Computed values

Experiment gives ZrH2 (I4/mmm) a volume of 9.25 Å³/atom (diffraction). tetragonal ZrH2 was studied in r2SCAN, where its mean atomic volume equals 9.2 Å³/atom.

FeInIrS5 (C2/m) was studied in r²SCAN+rVV10, where its mean atomic volume equals 19.6 Å³/atom.

Ge2SbTe2 (R3m, no. 160) was studied in vdW-DF3-opt2, where its mean atomic volume equals 28.2 Å³/atom.

Within r2SCAN, Sr2YPSe6 (Cmc2_1, no. 36) is found to have a mean atomic volume of 29.9 Å³/atom.

Within r2SCAN, V2CN (P6_3/mmc, no. 194) is found to have a mean atomic volume of 8.8 Å³/atom.

Lu3NiFe2O9 (Cc, no. 9) was studied in r²SCAN+U, where its mean atomic volume equals 11.9 Å³/atom.

Within r2SCAN, Y3AcAu4Sn4 (P-43m) is found to have a mean atomic volume of 26.5 Å³/atom.

BaAlSn3 (P2/m, no. 10) was studied in r2SCAN, where its mean atomic volume equals 31.2 Å³/atom.

Within r2SCAN, HfSe (P-6m2, no. 187) is found to have a mean atomic volume of 19.3 Å³/atom.

NbVO5 (P4_2/m, no. 84) was studied in r2SCAN, where its mean atomic volume equals 12.4 Å³/atom.

Experimentally, ZrO2 (P42/nmc) has a volume of 11.16 Å³/atom (diffraction). Within r2SCAN, ZrO2 (P42/nmc) (no spin) is found to have a mean atomic volume of 11.3 Å³/atom.

Ti2SeS2 (C2/m) was studied in r²SCAN+rVV10, where its mean atomic volume equals 18.2 Å³/atom.

ScTi3Se6S2 (P-3m1, no. 164) was studied in r²SCAN+rVV10, where its mean atomic volume equals 21.8 Å³/atom.

Within r2SCAN, ScMo2N3 (P63/mmc) is found to have a mean atomic volume of 10.3 Å³/atom.

Experimentally, YS (Fm-3m) has a volume of 20.65 Å³/atom (diffraction). rock-salt YS was studied in r2SCAN, where its mean atomic volume equals 21.1 Å³/atom.

Within r²SCAN+U, V2MoO5 (C2/c, no. 15) is found to have a mean atomic volume of 10.6 Å³/atom.

GaCrMoTe4 (C2/m) was studied in r²SCAN+rVV10, where its mean atomic volume equals 26.2 Å³/atom.

Within r²SCAN+rVV10, Pt2Se (P4_2/nnm, no. 134) (NM calculation) is found to have a mean atomic volume of 19.4 Å³/atom.

LaBiSbO6 (P2/c, no. 13) was studied in r²SCAN+rVV10, where its mean atomic volume equals 15.1 Å³/atom.

Within r2SCAN, La5YGe4 (P21/m) is found to have a mean atomic volume of 30.2 Å³/atom.

Y2Mg4C3Se (P-3m1) was studied in r2SCAN, where its mean atomic volume equals 17.2 Å³/atom.

Within r²SCAN+U+rVV10, Cr2Ru2O11 (R-3m, no. 166) is found to have a mean atomic volume of 13.2 Å³/atom.

Within r2SCAN, V2AgAl (P4/nmm, no. 129) is found to have a mean atomic volume of 15.1 Å³/atom.

Within r2SCAN, Fe2VS4 (P-3m1, no. 164) is found to have a mean atomic volume of 19.7 Å³/atom.